crystal	symmetry	observed	method	volume by a learned potential, on a structure that it relaxed and DFT didn't [Å³ per atom]	formation energy by a learned potential, on a structure that it relaxed and DFT didn't [eV per atom]	energy above rivals by a learned potential, on a structure that it relaxed and DFT didn't [meV per atom]
ScNiBeB	Cmcm, no. 63	-	a learned potential, on a structure that the potential relaxed and DFT didn't	11.27	-0.423	183
SeO2	P21/c, no. 14	SeO2 (P42/mbc): volume = 14.58 Å³/atom (139 K, diffraction), formation enthalpy = -56.33 kcal/mol (298 K)	a learned potential, on a structure that the potential relaxed and DFT didn't	14.86	-0.751	46
NbZn	P63/mmc, no. 194	-	a learned potential, on a structure that the potential relaxed and DFT didn't	16.04	0.019	166
TiGe	Cmcm	-	a learned potential, on a structure that the potential relaxed and DFT didn't	15.91	-0.573	43
Ag4S5	P3m1, no. 156	-	a learned potential, on a structure that the potential relaxed and DFT didn't	19.72	0.383	432
CsPt3Ge	Cmcm, no. 63	-	a learned potential, on a structure that the potential relaxed and DFT didn't	28.83	-0.048	208
Hf7Te2S	R-3m, no. 166	-	a learned potential, on a structure that the potential relaxed and DFT didn't	21.95	-0.643	92
Zn4SbTe2I	I-42m, no. 121	-	a learned potential, on a structure that the potential relaxed and DFT didn't	29.17	-0.440	20
CsNiO2	P6/mmm, no. 191	-	a learned potential, on a structure that the potential relaxed and DFT didn't	19.04	-1.208	120
Fe5CoB2	Amm2	-	a learned potential, on a structure that the potential relaxed and DFT didn't	9.86	-0.156	45
Zr5TiNi3	Fmmm	-	a learned potential, on a structure that the potential relaxed and DFT didn't	17.65	-0.272	26
W3Re4Ir	P-6m2, no. 187	-	a learned potential, on a structure that the potential relaxed and DFT didn't	14.99	0.067	181